GGA-PBEsol run on Ba3Ti2S6 [#139], -0.5% (001) biaxial strain finished: volume = 24.4 Å³ per atom
r²SCAN run on Mo3Cu [#10] finished: volume = 14.8 Å³ per atom
LDA run on Ti2PtLiIn2 [#187] finished: volume = 16.5 Å³ per atom
mBEEF run on TiZn3 [#194] finished: volume = 14.4 Å³ per atom [experiment: TiZn3 (Pm-3m): volume = 15.20 Å³/atom (diffraction)]